DFT results

MoB (I41/amd) | DFT-PBEsol | mean density of states in a window of roughly ±0.2 eV centred on EF 0.333 states/eV per atom | Hill-averaged shear modulus GH 217.6 GPa | VRH-averaged elastic modulus E 534.9 GPa | second-order elastic constant C11 583.9 GPa | second-order elastic constant C12 208.2 GPa | second-order elastic constant C13 197.4 GPa [experiment: Young's modulus = 345 GPa (α, 298 K)]
AlB2-type ZrB2 (P6/mmm, No. 191) | DFT (r2SCAN) | mean density of states in a window of roughly ±0.2 eV centred on EF 0.094 states/eV per atom
YAg (Pm-3m) | BLYP | mean density of states in a window of roughly ±0.2 eV centred on EF 0.663 states/eV per atom | mean Fermi velocity ⟨vF⟩ 5.368 10⁵ m/s
trigonal NiCuRu (P3m1, No. 156) | DFT-PBEsol | mean density of states in a window of roughly ±0.2 eV centred on EF 1.139 states/eV per atom | mean Fermi velocity ⟨vF⟩ 3.079 10⁵ m/s | Hill-averaged shear modulus GH 104.2 GPa | VRH-averaged elastic modulus E 272.3 GPa | second-order elastic constant C11 418.3 GPa | second-order elastic constant C12 173.0 GPa
SrCuP (P63/mmc) | DFT-PBE | mean density of states in a window of roughly ±0.2 eV centred on EF 0.114 states/eV per atom
Ta (Im-3m) | DFT (r2SCAN) | mean density of states in a window of roughly ±0.2 eV centred on EF 1.263 states/eV per atom | mean Fermi velocity ⟨vF⟩ 6.130 10⁵ m/s
rock-salt ScS (Fm-3m, No. 225), P = 2 GPa | DFT (LDA) | mean density of states in a window of roughly ±0.2 eV centred on EF 0.469 states/eV per atom | mean Fermi velocity ⟨vF⟩ 7.968 10⁵ m/s
InAlP2 (R-3m), on the lattice of InGaP2 | DFT (r2SCAN) | mean density of states in a window of roughly ±0.2 eV centred on EF 0.438 states/eV per atom | mean Fermi velocity ⟨vF⟩ 5.570 10⁵ m/s | Drude ħω_p (rms average over x, y and z) 5.067 eV | ħω_p,ab 4.754 eV | c-axis Drude plasma frequency 5.642 eV | (ρλ)_avg over directions 13.45 10⁻¹⁶ Ω m²
B1 HfC | PBEsol+SOC | mean density of states in a window of roughly ±0.2 eV centred on EF 0.134 states/eV per atom
hexagonal LaPd2 (P6/mmm, No. 191) | r2SCAN+SOC | mean density of states in a window of roughly ±0.2 eV centred on EF 0.553 states/eV per atom | mean Fermi velocity ⟨vF⟩ 4.564 10⁵ m/s
hexagonal MoP | DFT-PBEsol | mean density of states in a window of roughly ±0.2 eV centred on EF 0.382 states/eV per atom | mean Fermi velocity ⟨vF⟩ 6.338 10⁵ m/s | Drude ħω_p (rms average over x, y and z) 5.573 eV | ħω_p,ab 5.272 eV | c-axis Drude plasma frequency 6.131 eV | (ρλ)_avg over directions 10.94 10⁻¹⁶ Ω m²
tetragonal LaMo2B2 (I4/mmm, No. 139) | optB88-vdW | mean density of states in a window of roughly ±0.2 eV centred on EF 0.294 states/eV per atom
tetragonal TaAl (P4/mmm, No. 123) | DFT-PBEsol | mean density of states in a window of roughly ±0.2 eV centred on EF 0.382 states/eV per atom | mean Fermi velocity ⟨vF⟩ 6.036 10⁵ m/s | Drude ħω_p (rms average over x, y and z) 5.430 eV | ħω_p,ab 4.756 eV | c-axis Drude plasma frequency 6.574 eV | (ρλ)_avg over directions 12.56 10⁻¹⁶ Ω m²
rhombohedral Ba2N (R-3m, No. 166), P = 1 GPa | DFT (r2SCAN) | mean density of states in a window of roughly ±0.2 eV centred on EF 0.546 states/eV per atom | mean Fermi velocity ⟨vF⟩ 3.035 10⁵ m/s | Drude ħω_p (rms average over x, y and z) 2.163 eV | ħω_p,ab 2.591 eV | c-axis Drude plasma frequency 0.781 eV | (ρλ)_avg over directions 34.66 10⁻¹⁶ Ω m²
L12 YPt3 (Pm-3m, No. 221) | rev-vdW-DF2 | mean density of states in a window of roughly ±0.2 eV centred on EF 0.668 states/eV per atom | mean Fermi velocity ⟨vF⟩ 4.128 10⁵ m/s
SnGe (F-43m), +1.6% biaxial strain in the (001) plane, other dimensions held | DFT-PBE | mean density of states in a window of roughly ±0.2 eV centred on EF 0.072 states/eV per atom | elastic strain energy 4.728 meV/atom | average in-plane stress (σxx + σyy)/2 (tensile > 0) 1.537 GPa
cubic LiCu2Ge (Fm-3m, No. 225) | WC | mean density of states in a window of roughly ±0.2 eV centred on EF 0.231 states/eV per atom | mean Fermi velocity ⟨vF⟩ 10.82 10⁵ m/s
rhombohedral TaTiC2 (R3m, No. 160) | optB88-vdW | mean density of states in a window of roughly ±0.2 eV centred on EF 0.353 states/eV per atom | mean Fermi velocity ⟨vF⟩ 4.926 10⁵ m/s
ScNi2Si2 (I4/mmm) | DFT (LDA) | mean density of states in a window of roughly ±0.2 eV centred on EF 0.684 states/eV per atom
B2 ScRu, (001) plane strained biaxially by +1%, remaining dimensions unchanged | DFT (LDA) | mean density of states in a window of roughly ±0.2 eV centred on EF 0.890 states/eV per atom | mean Fermi velocity ⟨vF⟩ 5.345 10⁵ m/s | Drude ħω_p (rms average over x, y and z) 7.552 eV | ħω_p,ab 7.529 eV | c-axis Drude plasma frequency 7.599 eV | (ρλ)_avg over directions 6.238 10⁻¹⁶ Ω m²
1T-NbTe2 (P-3m1, No. 164) | DFT-PBE (remark: doubtful: it relaxed to a cell whose proportions differ from the given one's by over 8%) | mean density of states in a window of roughly ±0.2 eV centred on EF 0.701 states/eV per atom | mean Fermi velocity ⟨vF⟩ 4.151 10⁵ m/s
CsCl-type RuSi (Pm-3m, No. 221), uniaxial [110] strain of +0.75% | DFT-PBE (remark: doubtful) | mean density of states in a window of roughly ±0.2 eV centred on EF 0.138 states/eV per atom
tetragonal Ti2RuAl5 (P4/mmm, No. 123), keeping the W2RuAl5 lattice | LAK | mean density of states in a window of roughly ±0.2 eV centred on EF 0.743 states/eV per atom
cubic Laves phase YIr2 | DFT (LDA) | mean density of states in a window of roughly ±0.2 eV centred on EF 0.594 states/eV per atom
dhcp Ag, P = 2.5 GPa | DFT (LDA) | mean density of states in a window of roughly ±0.2 eV centred on EF 0.265 states/eV per atom | mean Fermi velocity ⟨vF⟩ 13.78 10⁵ m/s
cubic SnSb (Fm-3m, No. 225), keeping the SnAs lattice | DFT-PBEsol (remark: doubtful) | mean density of states in a window of roughly ±0.2 eV centred on EF 0.339 states/eV per atom
osbornite (TiN), P = 5 GPa | WC | mean density of states in a window of roughly ±0.2 eV centred on EF 0.397 states/eV per atom | mean Fermi velocity ⟨vF⟩ 7.394 10⁵ m/s
cubic RuPtAgGa (F-43m, No. 216) | AM05 | mean density of states in a window of roughly ±0.2 eV centred on EF 0.927 states/eV per atom | mean Fermi velocity ⟨vF⟩ 3.357 10⁵ m/s
WMoCAl (P3m1), on the lattice of WMoCSi | DFT-PBEsol | mean density of states in a window of roughly ±0.2 eV centred on EF 0.480 states/eV per atom | mean Fermi velocity ⟨vF⟩ 3.846 10⁵ m/s | Drude ħω_p (rms average over x, y and z) 4.247 eV | ħω_p,ab 4.766 eV | c-axis Drude plasma frequency 2.945 eV | (ρλ)_avg over directions 11.73 10⁻¹⁶ Ω m²
omega-Ti, [11-20]–[0001] shear strain: +1.5% | DFT-PBE | mean density of states in a window of roughly ±0.2 eV centred on EF 0.972 states/eV per atom | mean Fermi velocity ⟨vF⟩ 2.148 10⁵ m/s | elastic strain energy 0.662 meV/atom | shear stress τ 0.815 GPa
AlB2-type MgB2 (P6/mmm, No. 191), uniaxial [0001] strain of -0.8% | DFT (r2SCAN) | mean density of states in a window of roughly ±0.2 eV centred on EF 0.218 states/eV per atom | mean Fermi velocity ⟨vF⟩ 8.770 10⁵ m/s | Drude ħω_p (rms average over x, y and z) 7.157 eV | ħω_p,ab 7.247 eV | c-axis Drude plasma frequency 6.973 eV | (ρλ)_avg over directions 9.204 10⁻¹⁶ Ω m² [experiment: MgB2 (P6/mmm): plasma energy = 6.3 eV (roughly, along c, from the spectral weight below 1.7 eV, at room temperature, by ellipsometry and reflectivity, on a single crystal); unstrained MgB2 (P6/mmm): plasma energy = 6.3 eV (in the basal plane, 295 K, ellipsometry and reflectivity)]
tetragonal Sc2PC2 (I4/mmm, No. 139), keeping the Sc2BC2 lattice | DFT-PBE | mean density of states in a window of roughly ±0.2 eV centred on EF 0.312 states/eV per atom